Computed values

SnGeSiN4 [P21/m], (010) surface, 6.2 Å film | HSE06@PBE | calculated smallest valence-to-conduction band gap at the same k-point: 1.806 eV
Ca2AuAs [#71], neutral Vac_As, biaxial ε∥ = -3%, (110) plane in the ordered lattice's basis, cell size 32 atoms, μi at pure-element values | LDA (remark: doubtful: it includes the strain energy of another functional's geometry) | formation energy: 3.04 eV
AuBe5-type ZrNi5 [#216], Mo_Zr, on 1 of 4 sublattice sites | PBE | average DOS within approximately ±0.4 eV of the Fermi level: 1.083 states/eV per atom | maximum spin magnetic moment on a single atom: 0.001 Bohr magnetons
LaAc3, (111) slab, t ≈ 9 Å, outermost Ac atoms replaced with Y | PBEsol | mean nearest-neighbour distance: 3.546 Å | thickness t measured between outermost atomic centres: 5.779 Å | minimum distance d_min from a substitution site to any atom in the rest of the slab: 3.507 Å
3C-SiC [F-43m], Al substituting for Si, 1 in 27 | PBEsol (remark: doubtful: it includes the strain energy of another functional's geometry) | substitution energy E_sub: 1.85 eV
Al3Ga2P3As2 [#8] | PBE (remark: doubtful) | electron effective mass: 0.36 m_e
Sn2GeSi [#156], neutral Vac_Sn (next to 1 Ge and 3 Si), 32-atom supercell | LDA | average outward movement of the atoms coordinating the defect site: -0.416 Å | maximum host-atom displacement: 0.481 Å
K4AgAuSb2 [#12] | PBE | electron effective mass: 0.36 m_e
Pd2TeS3, 2D sheet | PBE | ΔHf: -0.24 eV/atom
MoFe2B4(001) [#71], slab thickness = 18.8 Å | PBEsol | average DOS within approximately ±0.2 eV of the Fermi level: 0.512 states/eV per atom | spin polarization ratio near the Fermi energy: -54.10 % | maximum spin magnetic moment on a single atom: 1.649 Bohr magnetons
WC-type NbN(11-20) [#187], slab thickness = 11.7 Å | PBEsol (remark: doubtful: it includes the strain energy of another functional's geometry) | surface formation energy: 3.37 J m⁻²
Mg8S6TeSe [#6] | PBEsol | ΔHf: -1.31 eV/atom
Cu2GaBi(11-20) [#187], slab thickness = 4.1 Å | PBEsol | work function φ: 4.24 eV
Ni4AuCuSn2 [R-3m], neutral Au-on-Ni antisite (next to 1 Au, 3 Cu, 6 Ni and 4 Sn), 32-atom cell, from the pure elements | PBEsol | formation energy: 0.73 eV
InCuGa2O4 [P-6m2], As substituting for O (next to 3 Ga and 1 In), 6.25% As | PBEsol | doped-site bond distance d_avg, averaged over the 4 nearest neighbours: 2.711 Å | lattice volume change on a per-atom basis: 9.484 %
CdHgS2 [#115], Au_Cd, on 1 of 8 sublattice sites | revPBE+D3(BJ) | calculated electronic gap between occupied and empty levels: 0.000 eV
MgCdZn2O4(010) [#38], slab thickness = 7.9 Å | PBE+D3 | conduction band minimum below the vacuum level: 5.51 eV
RuPdSi4 [R-3m], (11-20) surface, 8.1 Å film | PBE | mean nearest-neighbour distance: 2.433 Å | height difference between the highest and lowest nuclei in the film: 6.353 Å | shortest nearest-neighbor distance: 2.364 Å
HfPd2, (110) slab, with a thickness of about 10 Å | PBEsol | average DOS within approximately ±0.2 eV of the Fermi level: 0.551 states/eV per atom
TaAsO5 [#129] | PBEsol | calculated bandgap: 3.45 eV
Al2O3 [#160], neutral Vac_O (site 1 of 3), 35-atom supercell, Al-rich conditions | RPBE (remark: doubtful: it includes the strain energy of another functional's geometry) | formation energy: 0.41 eV
YCl3 [#12] | rVV10 | hole conductivity effective mass (directional harmonic mean): 1.387 m_e
Y2BiO2 [I4/mmm], F substituting for O, under -0.75% of biaxial strain in the (001) plane (on the ordered crystal's own axes), 1 in 10 | PBE (remark: doubtful: it includes the strain energy of another functional's geometry) | substitution energy E_sub: 0.05 eV
MgCdS2 [#166] | r²SCAN | unit cell dimension a: 3.771 Å | unit-cell edge length c: 18.50 Å
WSSe [#164], 2D sheet, 2-layer | PBE+D3(BJ) | ionisation energy: 5.58 eV
Ge2Sn3SiN8 [#6], C_N (site 3 of 8), C doping level: 12.5% | LDA | net magnetic moment of the simulation cell (spin only): 1 Bohr magnetons | maximum spin magnetic moment on a single atom: 0.716 Bohr magnetons
In2AlSb3 [P3m1], neutral Sb vacancy (next to 1 Al and 3 In), 24-atom cell, from the pure elements | r²SCAN | formation energy: 2.64 eV
Ta4NbN5 [P-6m2], neutral Ta vacancy (site 1 of 2), 40-atom cell, from the pure elements | r2SCAN+SOC (remark: doubtful: it includes the strain energy of another functional's geometry) | formation energy: 3.76 eV
Ga3PAsSb(100) [#44], slab thickness = 8.1 Å | LDA | conduction band minimum below the vacuum level: 4.29 eV
Al3AsSb2(11-20) [#156], slab thickness = 6.4 Å | PBEsol | conduction band minimum below the vacuum level: 5.04 eV
HfAl3 [#12] | r²SCAN | average DOS within approximately ±0.4 eV of the Fermi level: 0.251 states/eV per atom
ilmenite CdTiO3 [R-3] | r²SCAN | calculated bandgap: 3.55 eV [measured: CdTiO3 (R-3): band gap 3.98 eV (film, 125.07 nm, UV-Vis transmission)]